First-principles data

## PbSb2O6-type CaSb2O6 [P-31m]
r²SCAN+U results
mean atomic volume: 13.4 Å^3/atom
measured: volume 13.27 Å³/atom (294 K, diffraction)

## Gd6Tl2BN [Fm-3m]
DFT-r2SCAN results
ρ: 9.20 g cm⁻³
E_compound − E_competing phases: 60 meV atom⁻¹
cohesion energy: 4.57 eV per atom
DOS at EF: 0.12 per eV per atom